Computed values

- Sc2GaAl3 (space group R-3m): PET-MAD-S 1.6 (machine-learned potential) elastic constant C44 77.21 GPa, Poisson's ratio from the Hill-averaged bulk and shear moduli 0.202, polycrystalline longitudinal sound velocity 7.172 km s⁻¹, v_t (polycrystal) 4.385 km s⁻¹, Debye temperature from elastic constants 555.6 K
- Hf2Ga3 (space group Cmcm): PBEsol heat of formation -0.4 eV per atom
- WN (space group P63mc), biaxial ε_∥ = +0.8%, (0001) plane: PBEsol V/N 10 Å3/atom; vs experimental value: unstrained WN (P-6m2): volume 10.23 Å³/atom (diffraction)
- AgCu3 (space group C2/m), biaxial ε_∥ = +2.4%, (001) plane: HSE06 density of states within about 0.2 eV of the Fermi energy 0.232 states/eV per atom, mean carrier speed at the Fermi energy 13.56 10⁵ m/s
- CO2 (space group P42/mnm): DD-RSH-CAM calculated direct band gap 12.83 eV
- TaCu8 (space group I4/mmm), keeping the TaCo8 lattice: r2SCAN density of states within about 0.2 eV of the Fermi energy 0.505 states/eV per atom
- BaVF6 (space group R-3m): ωB97X net magnetic moment μ 0.1 μ_B/atom
- Ca2CoZnO2S2 (space group P3m1): WC heat of formation -1.7 eV per atom
- Mg2SnSiN4 (space group I-4): vdW-DF2 V/N 13 Å3/atom
- Sc4Te3Se (space group Pm-3m), 50% unlike-species pairs, Imma ordering: WC (remark: doubtful: it includes the strain energy of another functional's geometry) heat of formation -1.3 eV per atom
- GeIBr (space group C2/m): TASK (remark: doubtful) m_h* (harmonic average over directions) 1.622 mₑ
- Cu2CoI4 (space group Fmm2), biaxial ε_∥ = +2.25%, (001) plane: PBEsol+DMFT largest long-lived d-shell local moment in the paramagnetic state 2.905 Bohr magnetons, largest instantaneous d-shell magnetic moment 2.926 Bohr magnetons